Calculations on D03 Cu3Al with DFT-PBE yield a volume of 13 Å3/atom.
Calculations on Ti2CSn MAX phase (space group P63/mmc, no. 194) (uniaxially strained by -2% along [0001]) with DFT-r2SCAN yield a volume of 15 Å3/atom.
With vdW-DF-cx, we obtain for VCoSi (space group F-43m) a volume of 13 Å3/atom. In the lab, VCoSi (Pnma) shows a volume of 12.23 Å³/atom (293 K, diffraction).
With DFT (LDA), we obtain for tetragonal LuNiBC (space group P4/nmm, no. 129) a volume of 11 Å3/atom.
Calculations on bromellite (BeO) (3 GPa) with DFT (LDA) yield a volume of 7 Å3/atom. Measurements on BeO (P63mc) at ambient pressure find a volume of 6.90 Å³/atom (diffraction).
Calculations on KLiF2 (space group P4/mmm) with DFT-PBEsol yield a volume of 15 Å3/atom.
With PET-OMat-S (machine-learned potential), we obtain for rhombohedral Al4C3 (space group R-3m) (at 12 GPa) a volume of 11 Å3/atom. Experimentally, Al4C3 (R-3m) at ambient pressure has a volume of 11.42 Å³/atom (diffraction).
Calculations on α-B (space group R-3m) with PET-MAD-S 1.6 (machine-learned potential) yield a volume of 7 Å3/atom. Experiment gives B (R-3m) a volume of 7.32 Å³/atom (diffraction).